Computed values

r²SCAN+rVV10 predicts that the (001) surface of Ag3BiSe4 (I-42m) has a surface energy of 0.36 J/m2.
HSE06+D3 gives gallium antimonide a volume of 27.6 Å³/atom.
In experiments on ZnGa2GeN4 (alloy, P63mc), the band gap is 3.02 eV. HSE predicts that ZnGa₂GeN₄ (Pmn2₁) has a theoretical least direct gap of 3.23 eV and a theoretical band gap with spin-orbit coupling of 3.23 eV.
r²SCAN gives Rh₄Zn₃Al (P4/mmm) a shear modulus of 95 GPa and a Young's modulus of 247 GPa.
G0W0@r²SCAN (with r²SCAN's spin-orbit coupling added) gives BiGeTe₃ (R3̄) a theoretical least direct gap by G0W0 with spin-orbit coupling of 0.44 eV and a theoretical excess of the least direct gap over the band gap by G0W0 with spin-orbit coupling of 0.00 eV.
r²SCAN gives SmCuIn (P-62m) an energy of formation of -0.49 eV/atom.
RPA, on RPBE's structures gives the (001) surface of Ni6InTe2 (I-4m2) (sites: 2) an adsorption energy of CO in the RPA of -0.03 eV.
G0W0@r²SCAN gives lithium zinc antimonide (F4̄3m) a theoretical excess of the least direct gap over the band gap by G0W0, before the exciton of 0.09 eV.
r²SCAN predicts that Cu₂NiMn₃O₈ (P4₃32) has a volume of 10.0 Å³/atom.
Measurements on InSbO4 (tetragonal, P42/mnm) find a density of 6.89 g/cm³ (calculated from lattice parameters). r²SCAN+rVV10 gives indium antimonate (Cmmm) a density of 6.80 g/cm³, an energy above competing phases of 24 meV/atom and a cohesive energy of 4.54 eV/atom.
In the lab, AlPO4 (berlinite, P3121) shows a shear modulus of 33 GPa (298 K, isotropic average, constant electric field). r²SCAN gives AlPO4 (I-4) a shear modulus of 24 GPa and a Young's modulus of 52 GPa.
r²SCAN+rVV10 gives Th₂PdSi₃(111) surface (Fmmm) a surface energy of 1.46 J/m2.
r²SCAN gives C54 titanium digermanide(111) surface a work function of 4.42 eV.
r²SCAN gives Nb₄AlC₂ (P6₃/mmc) a mean surface energy of the equilibrium shape of 2.61 J/m², a share of the equilibrium shape on its main form of face of 32 %, an elongation of the equilibrium shape of 1.06, a sphericity of the equilibrium shape of 0.94 and a formation energy of a 5 nm particle of -0.302 eV per atom.
RPBE gives calcium metavanadate(201̄) surface (C2/m) an adsorption energy of H by RPBE of -0.02 eV.
r²SCAN gives TiNb7 (Im-3m) an energy of formation of 0.02 eV/atom.
r²SCAN gives Na₃PdAs₃ (C2/m) a net moment of 0.00 μB/atom.
r²SCAN gives La4Ti3O12 (R-3) an elongation of the equilibrium shape of 1, a flatness of the equilibrium shape of 1.24, a share of the equilibrium shape on its main form of face of 19 %, a mean surface energy of the equilibrium shape of 1.127 J/m², a formation energy of a 5 nm particle of -3.537 eV per atom and a sphericity of the equilibrium shape of 0.95.
r²SCAN, against HSE06's band edges gives vanadium replacing In in ordered In₀.₂₅Al₀.₇₅P (P4̄3m) a defect's donor level, below the conduction-band bottom of 2.07 eV, a defect's acceptor level, above the valence-band top of 2.07 eV and a defect's deepest level, from the nearer band edge of 0.34 eV.
r²SCAN predicts that CeNp₃O₈ (Cmmm) has a net moment of 0.75 μB/atom.
r²SCAN predicts that Ti₂VC₂ (R3̄m) (no spin) has a theoretical band gap of 0.00 eV.
r²SCAN gives Ti₃Re₂OsSi₃ (Amm2) a density of 10.28 g/cm³, an energy above competing phases of -4 meV/atom, a cohesive energy of 6.51 eV/atom and a states at Fermi level of 0.24 per eV per atom.
r²SCAN, against HSE06's band edges predicts that the Ni interstitial in ordered MgSn₀.₅Ge₀.₅N₂ (Pmn2₁) has a defect's donor level, below the conduction-band bottom of 0.61 eV and a defect's deepest level, from the nearer band edge of 1.35 eV.
Measurements on Ba2SnS4 (P21/c) find a density of 4.24 g/cm³ (α, monoclinic, X-ray diffraction). r²SCAN+rVV10 predicts that Ba₂SnS₄ (P2₁/c) has a density of 4.31 g/cm³, an energy above competing phases of -4 meV/atom and a cohesive energy of 4.60 eV/atom.